AlB2-type ThSi$_{2}$, neutral native Si interstitial, 24-atom cell
functional: HSE06
N(E) within ~0.4 eV of E$_{F}$: 0.477 states/eV per atom

orthorhombic NaSr$_{3}$Sb$_{2}$H (Immm), (100) surface, 9.4 Å film
functional: PET-MAD-S 1.6 (machine-learned potential)
surface energy: 0.86 J/m2

rhombohedral B$_{5}$SbAs$_{4}$ (R3m), (11$\bar{2}$0) surface, 6.9 Å film
functional: vdW-DF-C09
calculated minimum direct band gap: 0.818 eV

orthorhombic Sr$_{2}$AuZn$_{4}$Sn$_{3}$ (C222), substitutional Cd impurity at the Zn site (site 2 of 3), 1 in 12
functional: r²SCAN+rVV10
N(E) within ~0.4 eV of E$_{F}$: 0.302 states/eV per atom

monoclinic Sr$_{3}$Ag$_{2}$Ga$_{7}$ (C2/m), neutral Ag vacancy, 36-atom cell
functional: BLYP
N(E) within ~0.4 eV of E$_{F}$: 0.403 states/eV per atom

Heusler TiCu$_{2}$Al, substitutional vanadium impurity at the Ti site, 1 in 8
functional: HSE06
remark: doubtful: it includes the strain energy of another functional's geometry
substitution energy E$_{sub}$: 0.52 eV

TiPt2Ga (P63/mmc)
functional: PET-OMat-S (machine-learned potential)
atomic volume: 16.4 Å³ per atom

monoclinic ZnN$_{2}$H$_{4}$Te (P2$_{1}$), neutral H vacancy (site 1 of 4), 32-atom cell
functional: HLE17
net spin magnetic moment per cell: 1 Bohr magnetons
maximum atom-resolved spin moment: 0.516 Bohr magnetons

monoclinic Ga$_{5}$Al$_{3}$N$_{6}$P$_{2}$ (Cm), substitutional Ge impurity at the P site (next to 3 Al and 1 Ga), 1 in 4
functional: HSE06
N(E) within ~0.4 eV of E$_{F}$: 0.025 states/eV per atom

trigonal Au$_{6}$GeBi$_{2}$ (P$\bar{3}$m1), (0001) surface, 5.8 Å film
functional: HSE06
calculated bandgap energy: 0.00 eV

tetragonal SrMgIn$_{3}$ (I$\bar{4}$m2), (100) surface, 4.7 Å film
functional: HISS
remark: doubtful
workfunction: 3.47 eV

Pd$_2$USi$_2$ (Fmmm), substitutional zinc on the palladium site (Zn$_{\mathrm{Pd}}$), 1 in every 12 substituted
functional: PBEsol
N(E) within ~0.4 eV of E$_{F}$: 1.432 states/eV per atom
net spin magnetic moment per cell: 0.000 Bohr magnetons
maximum atom-resolved spin moment: 1.907 Bohr magnetons

SrNiCu2 (R3m)
functional: PET-OMat-S (machine-learned potential)
K$_{0}$: 60 GPa

trigonal TlMnAsI$_{6}$ (P312)
functional: PBEsol
lattice parameter along the a axis: 7.312 Å
lattice constant c: 7.434 Å
crystallographic density D$_{x}$: 5.285 g/cm^3
mean NN distance: 2.901 Å
minimum nearest-neighbour distance: 2.837 Å

monoclinic In$_{5}$P$_{2}$As$_{3}$ (C2), substitutional Te impurity at the P site, 1 in 6
functional: r²SCAN+SOC
calculated largest E$_{g}$ near the Fermi energy: 0.236 eV
calculated E$_{LUMO}$ − E$_{HOMO}$: 0.000 eV
experiment: In5P2As3 (alloy, F-43m): band gap 0.79 eV (film, 77 K, photoluminescence)

MgPt2Si2 (C2/m), (010) surface, 3.4 Å film
functional: r²SCAN
N(E) within ~0.2 eV of E$_{F}$: 0.571 states/eV per atom